Compound, Space group, System, Method, Remark, Computed band gap [eV], observed
PdZn (11-20) surface, "R-3m, no. 166", 7.1 Å film, PBE, -, 0.0, -
rock-salt NaF, Fm-3m, -, HSE06@PBE, -, 9.1, optical gap = 10.71 eV
AlTaO4, Cmmm, -, HSE06@PBE, -, 3.8, -
MgZnO₂ (11-20) surface, "R-3m, no. 166", 8.9 Å film, HSE06@PBE, -, 3.0, Mg0.5Zn0.5O (alloy): band gap = 4.5 eV (film)
ScZnInO4, R3m, "(11-20) surface, 8.5 Å film", LDA, -, 1.8, -
Ga2BSbAs2, P3m1, "(11-20) surface, 5.8 Å film", HSEsol, -, 0.6, -
fluorite-type PtAl₂ (110) surface, -, 16.8 Å film, PBEsol, -, 0.0, "bulk PtAl2 (Fm-3m): band gap = 0 eV (a metal, no gap)"
PbCdSeTe, R3m, "(11-20) surface, 4.4 Å film", HSE06, -, 2.7, -
TiVO₄, "P2₁/m, no. 11", -, PBEsol0, -, 3.2, -
ZrSiC₂, "P6₃mc, no. 186", -, PBE, -, 0.8, -
β-GaAlO₃ (001) surface, -, 16.8 Å film, HSE06@PBE, -, 3.2, "GaAlO3 (alloy, R-3c): band gap = 6.45 eV (film, XPS energy-loss onset)"
β-BiI, -, -, HSE06, -, 1.2, band gap = 0.09 eV (ARPES)
IrO₂, -, "(100) thin film, about 11 Å thick", PBE, -, 0.0, -
Cd (001) surface, "Fm-3m, no. 225", 6.8 Å film, PBE+D3(BJ)+SOC, -, 0.0, "bulk Cd (phase not stated): band gap = 0 eV (metallic, no gap)"
Ge₂STe, "Cm, no. 8", -, HSE06@PBE, -, 0.9, -
Te, "C2, no. 5", -, LDA, -, 0.0, Te (helical chains): band gap = 0.33 eV
SnPbSeS, "I-4m2, no. 119", -, PBE, -, 0.0, -
Cu₂ScInW₄O₁₆, "C2, no. 5", -, HSE06, -, 1.7, -
TaAs, I41md, "(100) surface, 5.2 Å film", PBEsol, -, 0.0, -
KYS₂ (11-20) surface, "R-3m, no. 166", 8.1 Å film, HSE06@PBE, -, 3.7, "KYS2 (R-3m): band gap = 4.01 eV (doped, band edge in photoluminescence excitation)"
Pb₂CGe, "R3m, no. 160", -, PBE+D3, -, 0.0, -
KYF₄, -, "(11-20) thin film, about 8 Å thick (on the ordered crystal's own axes), with Cs for the outermost K", LDA, -, 6.3, -
NbCrN (100) surface, "P4/nmm, no. 129", 4.5 Å film, PBEsol, doubtful, 0.0, -
hcp Hf (10-10) surface, -, 21.9 Å film, r2SCAN, -, 0.0, "bulk Hf (hcp, P63/mmc): band gap = 0 eV (a metal, no gap)"
tetragonal SrHfO₃, "I4/mcm, no. 140", -, LDA+U, -, 3.9, "SrHfO3 (cubic perovskite, Pm-3m): band gap = 6.1 eV"
TlGa₃Ge₄Te₄, "Cm, no. 8", -, revPBE+D3(BJ), -, 0.0, -
BaSrO₂ (110) surface, "P4/mmm, no. 123", 5.4 Å film, HSE06@PBE, -, 3.0, -
orthorhombic SiS₂, "Ibam, no. 72", -, PBE+D3(BJ), -, 2.6, -
SrSnN₂ (100) surface, "P4/nmm, no. 129", 6.0 Å film, HSE03, -, 0.2, -
half-Heusler TiPtSn, F-43m, -, PBEsol, -, 0.8, -
Ni2AuIn3, Cmmm, -, LDA, -, 0.0, -
In₂AlGaN₄, "Pm, no. 6", -, GW (G₀W₀@PBE), -, 1.7, -